Computed values

Q: What does DFT-r2SCAN give for La<sub>3</sub>Pt<sub>2</sub>Ge<sub>5</sub> (Cmcm, orthorhombic)?
A: The mean atomic volume is 22 Å3/atom.

Q: What does r²SCAN+U give for orthorhombic perovskite TbCoO<sub>3</sub>?
A: The mean atomic volume is 10 Å3/atom.
When it is measured, the volume is 10.42 Å³/atom (diffraction).

Task: estimate the DFT-r2SCAN result for Pd6In2B (P-3m1).
Answer: volumetric mass density 10.70 g/cm^3, energy above the lowest-energy combination of other phases 29 meV atom⁻¹, cohesive energy E<sub>c</sub> 4.45 eV atom⁻¹ and density of states at the Fermi level 0.28 per eV per atom

Q: What does DFT-HSE06 give for CsSnBr<sub>2</sub>Cl (Pnma, orthorhombic)?
A: The theoretical electronic band gap is 1.3 eV.
Measurements on CsSnBr2Cl (alloy, Pm-3m) find a band gap of 2.1 eV (diffuse reflectance).

Task: estimate the r²SCAN+rVV10 result for HgAu2O2 (C2/c).
Answer: volumetric mass density 12.01 g/cm^3, cohesive energy E<sub>c</sub> 2.90 eV atom⁻¹ and density of states at the Fermi level 0.157 per eV per atom

Q: What does r²SCAN+rVV10 give for Lu<sub>2</sub>TeI<sub>2</sub> (P-3m1, trigonal)?
A: The net magnetization is 0.0 Bohr magnetons per atom.

Q: What does r²SCAN+rVV10 give for LuSbTe (P4/nmm, tetragonal)?
A: The mean atomic volume is 27 Å3/atom.

Task: estimate the DFT-r2SCAN result for Pa2Mo3Si4 (P21/c).
Answer: formation enthalpy -0.5 eV atom⁻¹

Q: What does DFT-PBEsol give for La2H3Se (P-3m1) (compare: mixture)?
A: The volume V from the PBE functional revised for solids (PBEsol) is 16.01 Å3/atom and the PBEsol formation energy is -1.084 eV atom⁻¹.

Q: What does DFT-PBE give for AlTiO3 (R32)?
A: The volumetric mass density is 4.21 g/cm^3, the energy above the lowest-energy combination of other phases is 94 meV atom⁻¹, the cohesive energy E<sub>c</sub> is 6.45 eV atom⁻¹ and the density of states at the Fermi level is 0.24 per eV per atom.

Task: estimate the DFT-HSE06 result for Cs<sub>2</sub>Rb<sub>2</sub>KF<sub>5</sub> (P4<sub>2</sub>/m, tetragonal).
Answer: theoretical direct band gap 7.31 eV

Task: estimate the DFT-r2SCAN result for RbCdBi (P6<sub>3</sub>/mmc, hexagonal).
Answer: mean atomic volume 40 Å3/atom

Task: estimate the DFT-r2SCAN result for Li<sub>9</sub>Ag<sub>3</sub>Bi<sub>4</sub> (P-43m, cubic).
Answer: volumetric mass density 6.55 g/cm^3, energy above the lowest-energy combination of other phases 25 meV atom⁻¹ and cohesive energy E<sub>c</sub> 2.44 eV atom⁻¹

Task: estimate the DFT-HSE06 result for Cd<sub>13</sub>Sb<sub>10</sub> (P-1, triclinic).
Answer: theoretical electronic band gap 0.5 eV

Q: What does DFT-HSE06 give for Pb<sub>2</sub>InO<sub>3</sub>Br (P222<sub>1</sub>, orthorhombic)?
A: The theoretical electronic band gap is 2.4 eV.

Task: estimate the DFT-HSE06 result for orthorhombic Li<sub>2</sub>NiO<sub>2</sub>.
Answer: theoretical direct band gap 4.16 eV

Task: estimate the DFT-PBE result for HoTl (Cmcm).
Answer: mean atomic volume 28 Å3/atom
In experiments on HoTl (Pm-3m), the volume is 26.05 Å³/atom (diffraction).

Task: estimate the r²SCAN+rVV10 result for CrSI (Pmmn, orthorhombic) (remark: the magnetic order is undecided).
Answer: net magnetization 1.0 Bohr magnetons per atom

Task: estimate the r²SCAN+rVV10 result for RbTaOF<sub>4</sub> (C2, monoclinic).
Answer: net magnetization 0.0 Bohr magnetons per atom

Task: estimate the DFT-r2SCAN result for AlSi2O5F (P1).
Answer: formation enthalpy -3.2 eV atom⁻¹

Task: estimate the DD-r²SCANH with spin-orbit coupling result for Au<sub>2</sub>O<sub>3</sub> (Fdd2, orthorhombic).
Answer: theoretical electronic band gap 2.3 eV

Task: estimate the DFT-r2SCAN result for Ti<sub>6</sub>AlGeH<sub>2</sub> (Fm-3m, cubic).
Answer: formation enthalpy -0.5 eV atom⁻¹

Q: What does r²SCAN+rVV10 give for Rb<sub>2</sub>NaAu<sub>3</sub>As<sub>2</sub> (R-3m, rhombohedral)?
A: The mean atomic volume is 27 Å3/atom.

Q: What does DFT-r2SCAN give for KLiTe (P4/nmm, tetragonal)?
A: The shear elastic modulus is 13 GPa and the E-modulus is 32 GPa.